Calculated properties

CHGNet 0.3.0 (machine-learned potential) gives SiO2 (silica) in No. 20 ((001) biaxial strain, ε = +1%) a volume of 16.3 Å³ per atom. When unstrained SiO2 (C2221) is measured, the volume is 15.08 Å³/atom (diffraction).
PBE+D3(BJ) predicts that Mo4S5Te3 in No. 6 (+1% [010] uniaxial strain) has a lattice constant a of 5.641 Å, a lattice constant b of 3.305 Å, a lattice constant c of 12.80 Å, a density of 6.448 g/cm³, a mean distance to the nearest neighbour of 2.480 Å and a shortest distance from Te to its first shell of neighbours of 2.688 Å.
DFT-PBEsol predicts that In3GaO6 in R3 (+0.8% biaxial strain in the (10-10) plane) has a lattice constant c of 14.34 Å, a density of 7.030 g/cm³, a mean distance to the nearest neighbour of 2.054 Å, a shortest distance from In to its first shell of neighbours of 2.113 Å, a longest distance from In to its first shell of neighbours of 2.297 Å and a strain normal to the (10-10) plane of -0.708 %.
DFT-PBEsol predicts that ZnMgO2 in No. 160 (2 GPa) has a lattice constant a of 3.219 Å, a lattice constant c of 15.63 Å, a density of 4.322 g/cm³, a mean distance to the nearest neighbour of 1.960 Å, a shortest distance from Mg to its first shell of neighbours of 1.955 Å and a longest distance from Mg to its first shell of neighbours of 1.967 Å.
DFT-PBEsol gives rock-salt magnesium oxide ((001) biaxial strain, ε = +0.8%) a static dielectric constant of 10.4. When unstrained MgO (Fm-3m) is measured, the static permittivity is 10 (298 K).
DFT-r2SCAN predicts that Ag2CrO4 (silver chromate) in No. 63 has a calculated band gap of 1.10 eV. As measured, Ag2CrO4 (Pnma) has a band gap of 1.75 eV (powder).
DFT-PBE predicts that HfZrO4 (HZO) in No. 14 (remark: doubtful: it includes the strain energy of another functional's geometry) has an energy relative to the Pmmn structure of -20.94 meV/atom.
PBE+U predicts that CuInF4 in R-3m (remark: doubtful) has a density of states within about 0.2 eV of the Fermi level of 0.115 states/eV per atom.
DFT-r2SCAN predicts that Cu5Pt in No. 65 (+1% [001] uniaxial strain) has a longest distance from Pt to its first shell of neighbours of 2.614 Å and a mean transverse strain of -0.392 %.
DFT-PBEsol predicts that AlBi2N3 in No. 164 (3 GPa) has a density of states within about 0.2 eV of the Fermi level of 0.155 states/eV per atom.
DFT-PBE gives Dy4VGe3 in I4/mcm a volume of 21.8 Å³ per atom.
DFT-PBEsol predicts that TiZrCN in No. 123 has a formation energy of -1.43 eV per atom.